[GGA-PBE] Ni-Ag-Al compound NiAgAl₂ in C2/m, no. 12, (010) slab, 5.7 Å thick film: work function φ = 4.23 eV
[r²SCAN] Pd in Fd3̄m, no. 227: V/N = 15.8 Å³ per atom; vs experiment: Pd (Fm-3m): volume 14.71 Å³/atom (diffraction)
[PET-OMat-S (machine-learned potential)] GaAl2P3 in P3m1: ΔH_f = -0.56 eV atom⁻¹
[r²SCAN] ordered PbTe₀.₅S₀.₅ in P4/mmm, no. 123: compression modulus = 50 GPa
[GGA-PBEsol] Co-Ag compound CoAg in R3̄m, no. 166, (112̄0) slab, 8.0 Å thick film: surface formation energy = 1.37 J/m^2
[HSE] Al₂ZnP₂I₂ in Fmm2, no. 42: calculated E_g^dir = 2.082 eV
[PBE+D3(BJ)] KAs4O6Cl in P6/mmm: calculated largest eigenvalue gap in the neighborhood of the Fermi level = 3.047 eV, calculated gap between the highest occupied and lowest unoccupied levels = 3.047 eV
[PBE+D3(BJ)] tetradymite-type Bi₂Se₂Te, 2D form, 1-layer: E_vac − E_VBM = 5.90 eV
[GGA-PBE] PtPdSi₂ (platinum palladium silicide) in Pmc2₁, no. 26: V/N = 15.2 Å³ per atom
[revPBE] IrCoNiSi₆ (iridium cobalt nickel silicide) in Imm2, no. 44: DOS within ~0.4 eV of E_F = 0.255 states/eV per atom
[DFT-LDA] ordered Ge₀.₇₅Si₀.₂₅ in R3m, no. 160: unit cell dimension a = 3.939 Å, lattice constant c = 19.28 Å, density = 4.728 g/cm3, mean distance to the closest neighbouring atom = 2.398 Å, shortest distance between non-H atoms = 2.385 Å
[optB88-vdW] Mn-Ga compound MnGa₄ in Im3̄m, no. 229: DOS within ~0.4 eV of E_F = 0.372 states/eV per atom, maximum local spin moment = 1.131 Bohr magnetons; vs experiment: ordered moment 0.8 μB (cubic PtHg4 type, for Mn, 1.5 K, neutron powder diffraction)
[HSE06@PBE] ordered Sn₀.₅Ge₀.₅O₂ in Cmmm, no. 65, (010) slab, 6.6 Å thick film: E_vac − E_VBM = 9.06 eV
[GGA-PBEsol] CoNiGeSi in Pmn21: DOS within ~0.2 eV of E_F = 0.355 states/eV per atom
[DFT-LDA] ScIn₃Te₄ (scandium indium telluride) in I4̄2m, no. 121, (100) slab, 8.3 Å thick film: surface formation energy = 0.25 J/m^2
[GGA-PBEsol] Rb₂PbCl₆ (rubidium lead chloride) in Fm3̄m, no. 225, Bi_Pb, 1-in-4 replacement (remark: doubtful: the moment doesn't fit the electron count, so bands are partly filled on this k-mesh): net spin magnetisation per cell = 0.750 Bohr magnetons, maximum local spin moment = 0.110 Bohr magnetons
[HSE] zinc-blende Si₀.₅Ge₀.₅ in F4̄3m, no. 216, (110) slab, 4.0 Å film with H-terminated surfaces: calculated E_g^dir = 2.901 eV
[GGA-PBE] Fe-Co-Zn compound FeCo₂Zn in P4/mmm, no. 123, (110) slab, 4.0 Å thick film: mean distance to the closest neighbouring atom = 2.412 Å, film thickness measured between the outermost atomic centers = 2.659 Å, separation of the closest pair of atoms = 2.357 Å
[GGA-PBE] MgLiN (magnesium lithium nitride) in Imm2, no. 44, (110) biaxial strain, ε_∥ = -2.4%: unit cell dimension a = 3.450 Å, b lattice parameter = 3.577 Å, lattice constant c = 4.879 Å
[GGA-PBE] TiNbSi2 in Immm, Zr substituting for Nb, 1 in 8: substitution energy E_sub = -0.10 eV
[PET-MAD-S 1.6 (machine-learned potential)] MoWSO₃ in Amm2, no. 38 (remark: doubtful: the cell and its end members may not have kept one structure): ΔE_mix vs. Cmmm WMoO₄ and Cmmm WMoS₄ = 168.4 meV atom⁻¹
[PET-OMat-S (machine-learned potential)] Fe₃CoB₄ (iron cobalt boride) in Pm, no. 6: ΔH_f = -0.36 eV atom⁻¹
[TPSS] TaTi2Si3C6 in P3m1 (remark: doubtful): DOS within ~0.4 eV of E_F = 0.176 states/eV per atom
[r²SCAN] zinc-blende BiGa in F4̄3m, no. 216, (110) slab, 13.4 Å thick film: surface formation energy = 0.41 J/m^2
[GGA-PBE] NbTaAsP in Imm2, no. 44, (010) slab, 3.4 Å thick film: CBM depth below vacuum = 4.74 eV
[PBE+D3(BJ)] SnSSe in P21/m, sheet, 1 layer: calculated band gap = 0.93 eV; vs experiment: SnSSe (alloy, P-3m1): band gap 1.59 eV (nanostructure, diffuse reflectance)
[GGA-PBEsol] Ba₂LaNbO₆ (barium lanthanum niobium oxide) in C2/m, no. 12, (010) slab, 6.1 Å thick film: E_vac − E_VBM = 4.40 eV
[DFT-LDA] ZrTiTe4 in P2/m, sheet, 1 layer (remark: doubtful: it includes the strain energy of another functional's geometry): ΔH_f = -0.70 eV atom⁻¹
[GGA-PBE] FeB-type TiSi, (010) slab, 3.6 Å thick film: work function φ = 4.25 eV
[GGA-PBE] Li-Mg compound Li₁₁Mg in P6̄m2, no. 187, Bᵢ⁰, 48-atom supercell: DOS within ~0.4 eV of E_F = 0.427 states/eV per atom
[r²SCAN] GeSi₃C₃Sn in P3m1, no. 156, (112̄0) slab, 8.4 Å thick film: DOS within ~0.2 eV of E_F = 0.202 states/eV per atom
[DFT-LDA] brucite (MgH₂O₂), 2D form, 1-layer: m_h* (harmonic average over directions) = 1.139 m₀